Calculated properties

tetragonal Mn<sub>4</sub>HgSeTe<sub>4</sub> in I-4, no. 82 was studied in r2SCAN meta-GGA (remark: not the ground state), where its largest spin moment on one atom equals 4.533 μB.
Within DFT (PBEsol), MnTe in P63mc (on the lattice of CdTe) is found to have a largest spin moment on one atom of 4.379 μB. Experimentally, unstrained MnTe (NiAs type, P63/mmc) has an ordered moment of 5 μB (for Mn).
Within HSE06 hybrid DFT, monoclinic MnF<sub>2</sub>Cl<sub>2</sub> in P2/c, no. 13 (at 4.5 GPa) (remark: doubtful: differences from other cells or methods may come from unequal k-meshes, smearings or other settings) is found to have a largest spin moment on one atom of 2.788 μB.
MnZrF6 in R-3 (on the lattice of MnVF6) was studied in r2SCAN meta-GGA, where its largest spin moment on one atom equals 4.383 μB.
Within PBEsol+U+SOC, monoclinic NiP<sub>2</sub>O<sub>6</sub> in C2/m, no. 12 is found to have a largest spin moment on one atom of 1.787 μB and a largest orbital moment on one atom, in size of 0.192 μB.
Within DSH, trigonal cadmium manganese iodide Cd<sub>2</sub>MnI<sub>6</sub> in P-31m, no. 162 is found to have a largest spin moment on one atom of 4.671 μB.
Within vdW-DF-cx, monoclinic scandium niobium vanadium oxide Sc<sub>2</sub>NbVO<sub>7</sub> in Cm, no. 8 is found to have a largest spin moment on one atom of 1.564 μB.
FeAuF6 in R-3 (+1.6% biaxial strain in the (10-10) plane, other dimensions held) was studied in DFT (PBEsol), where its largest spin moment on one atom equals 3.464 μB, its energy relative to the unstrained cell equals 1.308 meV/atom and its mean in-plane stress, positive in tension equals 0.871 GPa.
Within vdW-DF2, orthorhombic manganese aluminum fluoride MnAlF<sub>5</sub> in Immm, no. 71 is found to have a largest spin moment on one atom of 4.575 μB. When MnAlF5 (phase not stated) is measured, the ordered moment is 4.05 μB (for Mn, 1.2 K).
Within r2SCAN meta-GGA, trigonal strontium manganese fluoride SrMn<sub>2</sub>F<sub>6</sub> in P-31m, no. 162 is found to have a largest spin moment on one atom of 4.432 μB.
SrRuTeO6 in P312 (-2.4% uniaxial strain along [0001]) was studied in DFT-LDA, where its largest spin moment on one atom equals 1.398 μB.
Within mBJ, rhombohedral chromium aluminum hydride (CrAlH₆) in R-3 is found to have a largest spin moment on one atom of 2.897 μB.
Within r2SCAN meta-GGA, tetragonal Fr<sub>2</sub>MnI<sub>2</sub>Cl<sub>4</sub> in I4/mmm, no. 139 (biaxial ε<sub>∥</sub> = +0.5%, (001) plane) is found to have a largest spin moment on one atom of 3.231 μB, an energy relative to the unstrained cell of 0.395 meV/atom and a mean in-plane stress, positive in tension of 0.179 GPa.
Within DFT-LDA, rhombohedral vanadium gallium fluoride VGaF<sub>6</sub> in R-3, no. 148 (+2.25% biaxial (0001) strain at constant perpendicular cell length) (remark: doubtful: it relaxed to a cell whose proportions differ from the given one's by over 8%) is found to have a largest spin moment on one atom of 1.803 μB, an energy relative to the unstrained cell of 4.267 meV/atom and a mean in-plane stress, positive in tension of 2.589 GPa.
Within EV93, tetragonal NaBVO<sub>4</sub> in I-4, no. 82 is found to have a largest spin moment on one atom of 0.951 μB.
Within HISS, rhombohedral Ba$_2$LaO$_6$Ru in No. 148 (+0.75% biaxial strain in the (0001) plane) (remark: not the ground state) is found to have a largest spin moment on one atom of 1.982 μB, an energy relative to the unstrained cell of 1.130 meV/atom and a mean in-plane stress, positive in tension of 1.575 GPa. Experimentally, unstrained Ba2LaO6Ru (P-1) has an ordered moment of 1.96 μB (powder, for Ru, neutron diffraction).
Within HISS, cubic intermetallic FeGa in Pm-3m, no. 221 (remark: doubtful: the run may have ended in a false, metastable or unconverged electronic or spin state) is found to have a largest spin moment on one atom of 2.645 μB.
tetragonal Cs<sub>2</sub>KMoBrF<sub>5</sub> in I4mm, no. 107 (+3% biaxial (001) strain at constant perpendicular cell length) was studied in HSE06 hybrid DFT, where its largest spin moment on one atom equals 1.982 μB, its energy relative to the unstrained cell equals 6.215 meV/atom and its mean in-plane stress, positive in tension equals 1.222 GPa.
Within r2SCAN+rVV10, CaMnF6 in R-3 (+0.5% biaxial strain in the (0001) plane) (remark: doubtful: it relaxed to a cell whose proportions differ from the given one's by over 8%) is found to have a largest spin moment on one atom of 2.568 μB, an energy relative to the unstrained cell of 0.095 meV/atom and a mean in-plane stress, positive in tension of 0.295 GPa.
CaFeOS in P21 (+1.2% biaxial strain in the (100) plane) was studied in r2SCAN+rVV10, where its largest spin moment on one atom equals 3.219 μB.
Within LDA+U, HfVSi2O7 in C2 (at 1.5 GPa) is found to have a largest spin moment on one atom of 2.716 μB.
Within r2SCAN meta-GGA, hexagonal rubidium vanadium bromide RbVBr<sub>3</sub> in P6<sub>3</sub>/mmc, no. 194 (remark: not the ground state) is found to have a largest spin moment on one atom of 2.696 μB. Experimentally, RbVBr3 (P63/mmc) has an ordered moment of 1.53 μB (for V, neutron diffraction).
Within HSE06 hybrid DFT, triclinic copper vanadium oxide CuV<sub>2</sub>O<sub>6</sub> in P-1, no. 2 (uniaxially strained by +0.5% along [001]) is found to have a largest spin moment on one atom of 0.769 μB, an energy relative to the unstrained cell of 0.067 meV/atom and a uniaxial stress, positive in tension of 0.381 GPa. In the lab, unstrained CuV2O6 (triclinic, P-1) shows an ordered moment of 0.72 μB (for Cu, 0 K, powder neutron diffraction with NMR extrapolation).
Within r2SCAN-L, Ag2FeBr4 in Cmmm is found to have a largest spin moment on one atom of 3.522 μB.
Within HSE06 hybrid DFT, CaInVF6 in P312 is found to have a largest spin moment on one atom of 1.662 μB.
cubic Pb<sub>2</sub>MnTeO<sub>6</sub> in Fm-3m, no. 225 was studied in DFT (PBEsol) (remark: not the ground state), where its largest spin moment on one atom equals 4.022 μB.
rhombohedral rubidium erbium telluride RbErTe<sub>2</sub> in R-3m, no. 166 was studied in HISS, where its largest spin moment on one atom equals 3.013 μB.
Within DFT (PBEsol), Cu2SnSiO6 in Pmm2 (on the lattice of Cu2SnGeO6) is found to have a largest spin moment on one atom of 0.679 μB.
LaMoO4 in C2/c was studied in HSE06 hybrid DFT, where its largest spin moment on one atom equals 0.545 μB.
Within PBEsol+SOC, rhombohedral cobalt platinum fluoride CoPtF<sub>6</sub> in R-3, no. 148 (biaxial ε<sub>∥</sub> = -1.6%, (10-10) plane) is found to have a largest spin moment on one atom of 2.644 μB and a largest orbital moment on one atom, in size of 0.121 μB.
Within DFT-LDA, HfVBr6 in P-31m is found to have a largest spin moment on one atom of 2.281 μB.
Within HSE06 hybrid DFT, rhombohedral titanium tungsten oxide Ti<sub>6</sub>WO<sub>12</sub> in R-3, no. 148 is found to have a largest spin moment on one atom of 0.668 μB.